formula, symmetry, system, method, remark, result, measured
LaPd3Pt2(110), "Cmmm, #65", -, r²SCAN, -, surface energy 1.6 J/m^2, -
PrNi, Cmcm, (010) surface, r²SCAN, -, adsorption energy of the undissociated NH3 molecule with the r²SCAN meta-GGA -0.66 eV, -
LiNbO3-type MgO3Sn, -, -, r2SCAN+rVV10, -, rigidity modulus 100 GPa; Young's modulus (Y) 252 GPa, -
Ti6PtBi, Pm-3, (100) surface, r²SCAN, "on the Ti side of (100), with the saddle 0.84 eV below the gas", r2SCAN H2O(g) dissociative chemisorption barrier 0.00 eV, -
Cd2Se3TeZn2, "C2, #5", -, r²SCAN, -, bulk modulus K 54 GPa, -
Ag7Cu33, "P1, #1", -, r²SCAN, -, rigidity modulus 39 GPa; Young's modulus (Y) 108 GPa, -
double perovskite La2LiMoO6, -, -, r2SCAN+U, -, bulk modulus K 102 GPa, -
F48Fe15MgRb16, "Fmmm, #69", -, r2SCAN+U, -, enthalpy of formation -2.8 eV/atom, -
Li2In2GeSe6, Cc, -, HSE06, -, calculated direct band gap 2.16 eV; calculated fundamental gap including spin–orbit effects 2.08 eV, band gap = 2.3 eV (powder)
defect chalcopyrite Ga2Se4Zn, -, -, r²SCAN, -, enthalpy of formation -0.8 eV/atom, -
orthorhombic GaLiS2, -, -, r2SCAN+rVV10, -, ρ 2.95 g/cc; energy relative to the most stable decomposition products -97 meV per atom; cohesive energy 3.89 eV/atom, density = 2.94 g/cm³ (calculated X-ray density)
BaO6PbTi2, "Amm2, #38", -, G₀W₀@r2SCAN, -, bandgap calculated with G0W0 3.64 eV, -